At the DFT-PBEsol level, tetragonal Sr2RuSnO6 in I4/m shows a V/N of 12.7 Å³/atom. At the PW91 level, Y4Pd4AlBi in P4/m (-3% uniaxial strain along [100]) shows a V/N of 22.1 Å³/atom. At the PET-OMat-S (machine-learned potential) level, B3 AlP (+1% biaxial strain in the (001) plane) shows a strain energy of 1.592 meV/atom and a ⟨σ<sub>∥</sub>⟩ (tension positive) of 1.223 GPa. At the BLYP level, C14 TiZn<sub>2</sub> (-1.5% biaxial strain in the (0001) plane) shows a calculated band gap of 0.00 eV. According to PBE+D3(BJ), trigonal Ga<sub>4</sub>Te<sub>2</sub>SeS in No. 156 (remark: doubtful: the gap is so narrow that the bands may be crossed or inverted) has a calculated band gap of 0.02 eV. According to DFT-r2SCAN, triclinic In<sub>2</sub>YAlN<sub>4</sub> in No. 1 has a ΔE<sub>f</sub> of -0.85 eV atom⁻¹. At the optB88-vdW level, orthorhombic IrNi<sub>2</sub>Cu in No. 63 shows a D(E) averaged from about 0.4 eV below to about 0.4 eV above E<sub>F</sub> of 1.371 states/eV per atom, a near-E<sub>F</sub> spin polarization of -5.29 % and a largest single-site spin moment (m<sub>max</sub>) of 0.180 μB. According to DFT-r2SCAN, cubic BeCo in No. 221 has a V/N of 8.5 Å³/atom. In experiments on it, the volume is 8.85 Å³/atom (diffraction). According to PET-OMAD-S (machine-learned potential), rutile TiO<sub>2</sub> in No. 136 (+2% uniaxial strain along [001]) has a strain energy of 4.448 meV/atom and a σ (uniaxial, tension positive) of 6.947 GPa. At the DFT-PBE level, tetragonal HfVN<sub>2</sub> in No. 123 (spins ferromagnetic) (remark: doubtful) shows a largest single-site spin moment (m<sub>max</sub>) of 1.026 μB. According to DFT-PBEsol, monoclinic ZnN<sub>2</sub>H<sub>4</sub>S in No. 4 has a ΔE<sub>f</sub> of -0.36 eV atom⁻¹. According to DFT-PBE, monoclinic Na<sub>3</sub>In<sub>2</sub>Cl<sub>5</sub> in No. 12 (remark: doubtful) has a direction-averaged hole mass m<sub>h</sub> (harmonic mean) of 1.526 m0. According to DFT-PBE, rhombohedral ordered Sc<sub>0.6</sub>Al<sub>0.4</sub>N in No. 166 has a lattice parameter a of 3.080 Å, a lattice parameter c of 37.66 Å, a crystallographic density D<sub>x</sub> of 4.168 g/cc, an avg. NN distance r<sub>NN</sub> of 2.164 Å, a smallest first-neighbour distance of aluminum of 2.106 Å and a largest Al–ligand distance in the first coordination shell of 2.127 Å. According to DFT-PBE, chalcopyrite CuInS<sub>2</sub> (-2% biaxial strain in the (100) plane) has a lattice parameter c of 11.01 Å, a crystallographic density D<sub>x</sub> of 4.676 g/cc, an avg. NN distance r<sub>NN</sub> of 2.365 Å, a smallest first-neighbour distance of indium of 2.508 Å, a largest In–ligand distance in the first coordination shell of 2.511 Å and a strain perpendicular to the (100) plane of 2.566 %. In experiments on unstrained CuInS2 (chalcopyrite, I-42d), a = 5.528, c = 11.08 Å (298 K) and the density is 4.75 g/cm³. According to DFT-PBE, HfZr3O8 in P-4m2 (+1.6% biaxial strain in the (001) plane) has an electron band mass of 0.83 m0. At the DFT (LDA) level, hexagonal ordered AlSe<sub>0.5</sub>S<sub>0.5</sub> in No. 187 (remark: without LO-TO splitting) shows a top zone-centre optical mode of 493 1/cm. According to DFT-PBEsol, orthorhombic Na<sub>2</sub>CoGeO<sub>4</sub> in No. 31 (+1% biaxial strain in the (100) plane) has a V/N of 13.4 Å³/atom. Experimentally, unstrained Na2CoGeO4 (Pc) has a volume of 13.38 Å³/atom (diffraction). According to DFT-PBEsol, monoclinic CoPdSi<sub>2</sub> in No. 4 (-1% biaxial strain in the (001) plane) has a D(E) averaged from about 0.2 eV below to about 0.2 eV above E<sub>F</sub> of 0.414 states/eV per atom, a strain energy of 1.768 meV/atom and a ⟨σ<sub>∥</sub>⟩ (tension positive) of -2.238 GPa. According to DFT-PBE, trigonal HfNbTiN<sub>3</sub> in No. 156 has a V/N of 10.8 Å³/atom. At the PBE+SOC level, monoclinic ordered Ga<sub>1.5</sub>Al<sub>0.5</sub>O<sub>3</sub> in No. 8 (-0.5% biaxial strain in the (100) plane) shows an electron band mass of 0.26 m0. At the DFT-r2SCAN level, trigonal Sn<sub>2</sub>Pb<sub>3</sub>Si<sub>3</sub> in No. 156 shows a D(E) averaged from about 0.2 eV below to about 0.2 eV above E<sub>F</sub> of 0.103 states/eV per atom. At the PET-MAD-S 1.6 (machine-learned potential) level, hexagonal Zr<sub>3</sub>C<sub>2</sub> in No. 194 shows an elastic stiffness c11 of 279.0 GPa, an elastic stiffness c12 of 59.59 GPa, an elastic stiffness c13 of 56.38 GPa, an elastic stiffness c33 of 293.2 GPa and an elastic stiffness c44 of -32.17 GPa. According to DFT-PBE, rhombohedral SrGeO<sub>3</sub> in No. 155 (at 5 GPa) has a relative volume variation of -3.762 %. At the DFT-r2SCAN level, TiGeSi in Fdd2 shows a D(E) averaged from about 0.2 eV below to about 0.2 eV above E<sub>F</sub> of 0.341 states/eV per atom.